Computed values

Task: estimate the G₀W₀@r²SCAN result for monoclinic Ga2S3 (Cc).
Answer: calculated G₀W₀ quasiparticle band gap 3.38 eV
When it is measured, the band gap is 3.2 eV.

Q: What does G₀W₀@r²SCAN give for CdAs2O6 (P-31m)?
A: The calculated G₀W₀ quasiparticle band gap is 4.92 eV.

Q: What does G₀W₀@r²SCAN give for wolframite-type ScTaO4?
A: The calculated G₀W₀ quasiparticle band gap is 6.37 eV.

Task: estimate the G₀W₀@r²SCAN result for Ag3ScCl6 (R-3) (atoms: as cut).
Answer: calculated G₀W₀ quasiparticle band gap 5.00 eV

Q: What does G₀W₀@r²SCAN give for Cs2TeO2F4 (C2/m)?
A: The calculated G₀W₀ quasiparticle band gap is 6.93 eV.

Q: What does G₀W₀@r²SCAN give for PbMgF4 (Cmc21)?
A: The calculated G₀W₀ quasiparticle band gap is 8.14 eV.

Task: estimate the G₀W₀@r²SCAN result for Ge6SiO8 (F-43m).
Answer: calculated G₀W₀ quasiparticle band gap 4.21 eV

Q: What does G₀W₀@r²SCAN give for CdAs2 (I4122)?
A: The calculated G₀W₀ quasiparticle band gap is 0.94 eV.
Measurements on CdAs2 (I4122) find a band gap of 1.0 eV (tetragonal).

Task: estimate the G₀W₀@r²SCAN result for double perovskite Ba2ScTaO6.
Answer: calculated G₀W₀ quasiparticle band gap 5.21 eV
When it is measured, the band gap is 4.66 eV (powder, diffuse reflectance).

Task: estimate the G₀W₀@r²SCAN result for GeSe2 (Fdd2).
Answer: calculated G₀W₀ quasiparticle band gap 2.92 eV
When GeSe2 (amorphous) is measured, the optical gap is 2.1 eV (298 K).

Task: estimate the G₀W₀@r²SCAN result for HfW2O8 (P213).
Answer: calculated G₀W₀ quasiparticle band gap 6.33 eV

Q: What does G₀W₀@r²SCAN give for Pr2O2Te (I4/mmm) (remark: 4f levels left out)?
A: The calculated G₀W₀ quasiparticle band gap is 3.07 eV.
Experiment gives Pr2O2Te (I4/mmm) a band gap of 2.6 eV (powder, diffuse reflectance).

Q: What does G₀W₀@r²SCAN give for PbFCl-type LaSF (atoms: as cut)?
A: The calculated G₀W₀ quasiparticle band gap is 3.03 eV.
In experiments on it, the optical gap is 3.0 eV (tetragonal, PbFCl type, diffuse reflectance).

Q: What does G₀W₀@r²SCAN give for zinc-blende CdSe?
A: The calculated G₀W₀ quasiparticle band gap is 1.73 eV.
As measured, it has a band gap of 1.7 eV (sphalerite, 300 K, direct).

Q: What does G₀W₀@r²SCAN give for LaYO2(O2) (Cm)?
A: The calculated G₀W₀ quasiparticle band gap is 6.15 eV.

Q: What does G₀W₀@r²SCAN give for CaAl2O4 (P6322)?
A: The calculated G₀W₀ quasiparticle band gap is 6.07 eV.

Task: estimate the G₀W₀@r²SCAN result for Ca2SnO4 (Pbam).
Answer: calculated G₀W₀ quasiparticle band gap 5.22 eV
As measured, Ca2SnO4 (Pbam) has a band gap of 5.05 eV.

Q: What does G₀W₀@r²SCAN give for Cd2SiO4 (Fddd)?
A: The calculated G₀W₀ quasiparticle band gap is 3.84 eV.

Q: What does G₀W₀@r²SCAN give for Ba3ZrO5 (I4/mcm)?
A: The calculated G₀W₀ quasiparticle band gap is 4.61 eV.

Task: estimate the G₀W₀@r²SCAN result for Na2Te4O9 (P-1).
Answer: calculated G₀W₀ quasiparticle band gap 4.99 eV

Q: What does G₀W₀@r²SCAN give for ordered Ba0.5Ca0.5Ga2O4 (Imm2)?
A: The calculated G₀W₀ quasiparticle band gap is 5.84 eV.

Task: estimate the G₀W₀@r²SCAN result for zinc-blende InAs.
Answer: calculated G₀W₀ quasiparticle band gap 0.34 eV
Experiment gives it a band gap of 0.41 eV (12 K, photoluminescence).

Q: What does G₀W₀@r²SCAN give for LiZn2GaSe4 (I-42m) (atoms: as cut)?
A: The calculated G₀W₀ quasiparticle band gap is 3.25 eV.

Task: estimate the G₀W₀@r²SCAN result for SiSe2 (I-42d).
Answer: calculated G₀W₀ quasiparticle band gap 3.90 eV
In the lab, SiSe2 (phase not stated) shows a band gap of 2.4 eV.